{"compound": "Ba3Al3SiGe2", "space_group": "R32", "method": "PET-MAD-S 1.6 (machine-learned potential)", "volume [Å³/atom]": 28.1}
{"compound": "GeSi7", "space_group": "Pm", "method": "GFN1-xTB (tight binding)", "shear modulus (Hill average) [GPa]": 43.15, "Young's modulus (Hill average) [GPa]": 110.1, "Poisson's ratio (Hill average)": 0.276, "Vickers hardness (empirical estimate) [GPa]": 6.515, "longitudinal speed of sound in a polycrystal [km/s]": 7.460}
{"compound": "CsK2Gd3F12", "space_group": "Cm", "method": "PBE+U", "volume [Å³/atom]": 16.7}
{"compound": "bcc Nb", "experiment": "volume 18.56 Å³/atom (diffraction)", "method": "TPSS", "volume [Å³/atom]": 17.9}